Computed values

We ran r2SCAN+rVV10 on K4NaCuO3 (Immm) and found that its total magnetic moment per atom is 0.0 μB per atom.
We ran r²SCAN on the (1 0 2) surface plane of HfIrGa5 (P4/mmm) and found that its electron work function is 4.3 eV.
We ran HSE on α-quartz GeO2 and found that its total magnetic moment per atom is 0.0 μB per atom.
We ran r2SCANh on W24N47F (C2) and found that its total magnetic moment per atom is 0.0 μB per atom.
When Co8Ge15B (C2) is calculated with a learned potential, on a structure that the potential relaxed and DFT didn't, the MLIP-relaxed volume (no DFT relaxation) is 14.06 Å³/atom, the ΔEf with both energy and relaxation from an ML potential instead of DFT is -0.058 eV atom⁻¹ and the ML-potential decomposition energy (negative if stable, structure relaxed by the potential and not by DFT) is 103 meV atom⁻¹.
We ran r2SCAN+rVV10 on YPO4 (P2_1/c) and found that its mean atomic volume is 11 Å³/atom. Measurements on YPO4 (I41/amd) find a volume of 11.94 Å³/atom (diffraction).
When the (0 1 1) surface plane of Sr2ZnO3 (Immm) is calculated with r²SCAN, the γ_surf is 0.8 J/m^2.
When Mg2CdTe3 (P42/mnm) is calculated with HSE, the theoretical min. direct gap is 2.79 eV and the theoretical Eg^SOC is 2.51 eV.
When ZrIrHg (Cmcm) is calculated with DFT-LDA, the ΔHf is -0.5 eV atom⁻¹.
We ran r²SCAN on NdBeB2ON3 (P31c) (remark: 4f moments left out) and found that its total magnetic moment per atom is 0.0 μB per atom.
When the (10-10) surface plane of Mo2SiC (P6_3/mmc) is calculated with r²SCAN, the γ_surf is 1.4 J/m^2.
When RhSnSb (F-43m) is calculated with r²SCAN, the D_calc is 8.73 g/cm^3, the E_hull (compound itself excluded from the hull) is 108 meV atom⁻¹, the cohesive energy is 4.10 eV atom⁻¹ and the electronic DOS g(EF) is 0.49 per eV per atom.
When a F interstitial in Al2TiO5 (Cc) is calculated with the study of a defect (r2SCAN, against HSE06's band edges), the formation energy of the defect with the Fermi level at mid-gap, under growth conditions that favour it is 3.41 eV and the interstitial incorporation energy of fluorine from its elemental phase, with the Fermi level at the centre of the band gap is 0.45 eV.
We ran r²SCAN on FeAl (P2_1/m) and found that its ΔHf is -0.2 eV atom⁻¹. In the lab, FeAl (B2, Pm-3m) shows a formation enthalpy of -50 kJ/mol.
When HgIr2S5 (C2/m) is calculated with r²SCAN, the ΔHf is -0.4 eV atom⁻¹.
We ran r²SCAN on Y3NbO7 (C222_1) and found that its mean atomic volume is 13 Å³/atom.
When the (0 0 1) surface plane of Ti3CuAu2 (Pmma) is calculated with r²SCAN, the electron work function is 4.4 eV.
We ran r²SCAN on Gd7Rh17 (P-43m) and found that its highest magnetic moment on any atom is 7.11 μ_B, its net magnetization is 1.32 T and its magnitude of the spin polarisation of the Fermi-level density of states is 20 %.
We ran r²SCAN on the (0 1 0) surface plane of perovskite CaMoO3 and found that its γ_surf is 1.3 J/m^2.
We ran r²SCAN on the (110) surface of orthorhombic ZnSnN2 (Pna21) and found that its γ_surf is 1.6 J/m^2.
When Ti2Pt3B6 (R-3m) (ISPIN = 1) is calculated with r²SCAN, the ΔHf is -0.5 eV atom⁻¹.
When PdPt3Sc4O14 (C2/m) is calculated with r²SCAN, the total magnetic moment per atom is 0.0 μB per atom.
We ran r2SCAN+rVV10 on the (2 0 1) surface plane of Ta2PtSe7 (C2/m) and found that its γ_surf is 0.3 J/m^2.
We ran HSE on Pb3O4 (Pbam) and found that its theoretical energy band gap is 2.0 eV. Experiment gives Pb3O4 (P42/mbc) a band gap of 2.1 eV (n-type).
When the (1 1 0) surface plane of Lu3Ag2Zn2 (I4/mmm) is calculated with r²SCAN, the γ_surf is 1.3 J/m^2.
We ran HSE on Ca2TiGeO6 (P2_1/c) and found that its theoretical min. direct gap is 4.87 eV and its theoretical Eg^SOC is 4.82 eV.
We ran r²SCAN on Ni26Pt6Ge30BAs (Pm) and found that its D_calc is 9.34 g/cm^3, its E_hull (compound itself excluded from the hull) is 28 meV atom⁻¹, its cohesive energy is 4.67 eV atom⁻¹ and its electronic DOS g(EF) is 0.27 per eV per atom.
We ran HSE on Na6SeS5 (P31m) and found that its theoretical energy band gap is 1.6 eV.
When PbVO3(OH) (Pc) is calculated with r2SCAN+rVV10, the ΔHf is -1.9 eV atom⁻¹.
When Ge2TeI2 (R-3m) is calculated with G0W0 from r2SCAN (with r2SCAN's spin-orbit coupling added), the theoretical G0W0+SOC direct band gap is 1.45 eV and the theoretical energy difference between the lowest direct and fundamental quasiparticle gaps (G₀W₀ including spin–orbit coupling) is 0.00 eV.
When Ba16CuAl6NbSb8S40 (P1) is calculated with DD-r2SCANH with spin-orbit coupling, the DD-r²SCANH Eg(min. direct) − Eg(fundamental) is 0.00 eV.
When the (0001) surface plane of Ni2ZrSi (P6_3/mmc) is calculated with r²SCAN, the γ_surf is 2.2 J/m^2.